Computed values

compound & space group & system & experimental value & functional & remark & result \\
\hline
CsAuTeSe$_2$ & C2/c & neutral antisite gold on the tellurium sublattice, 30-atom cell & - & hybrid DFT (HSE06) & - & calculated largest eigenvalue gap in the neighborhood of the Fermi level 1.516 eV; calculated HOMO-LUMO energy gap ΔE_HL 0.000 eV \\
HfZrGe2 (010) surface & Pmc2_1 & t_film = 5.3 Å & - & r2SCAN+D3(BJ) & - & work function Φ 4.0 eV \\
CaMg2Hg3O6 & C2/m & - & - & DFT (LDA) & doubtful: it includes the strain energy of another functional's geometry & mixing energy relative to MgHgO2 and CaHgO2 in the R-3m structure 13.43 meV atom⁻¹ \\
wolframite-type MgWO4 & P2/c & - & band gap 4.06 eV (wolframite, monoclinic) & optB88-vdW & - & calculated largest eigenvalue gap in the neighborhood of the Fermi level 3.405 eV; calculated HOMO-LUMO energy gap ΔE_HL 3.405 eV \\
Mg4Au2Sn & R-3m & - & - & PET-MAD-S 1.6 (machine-learned potential) & - & c44 23.46 GPa; Poisson's ratio ν_H in the Hill approximation 0.352; polycrystalline P-wave velocity 3.579 km/s; transverse acoustic velocity v_T in polycrystalline form 1.713 km/s; Debye characteristic temperature from elastic data 208.8 K \\
Ru5CuAl6 & C2/m & Si_{Al} (next to 6 Al, 2 Cu and 6 Ru), sublattice concentration 1/12 & - & HSEsol & - & density of states within about 0.4 eV of the Fermi energy 0.235 states/eV per atom \\
Cu2ZnSiSe4 & Pmn2_1 & Pb_{Si}, sublattice concentration 1/4 & undoped Cu2ZnSiSe4 (orthorhombic, wurtzite-derived, Pmn21): band gap 2.2 eV & DFT (r2SCAN) & - & calculated largest eigenvalue gap in the neighborhood of the Fermi level 0.628 eV; calculated HOMO-LUMO energy gap ΔE_HL 0.148 eV \\
Li2SrAg2P2 (10-11) surface & R-3m & t_film = 7.4 Å & - & DFT-PBEsol & - & calculated energy gap 0.2 eV \\
Ru4CuAl5 & - & slab model of the (110) surface, approx. thickness: 9 Å, orientation: {310} (parent cubic basis) & - & DFT-PBEsol & - & work function Φ 4.4 eV \\
FePt4Zn & P4/mmm & (110) surface, 5.8 Å film & - & MACE-MPA-0 (machine-learned potential) & - & specific surface energy 1.9 J/m² \\
NbWMo2 & P4/mmm & - & - & BEEF-vdW & - & density of states within about 0.4 eV of the Fermi energy 0.514 states/eV per atom \\
HfMo2O8 & C2/m & - & - & rev-vdW-DF2 & - & volume 15 A^3/atom \\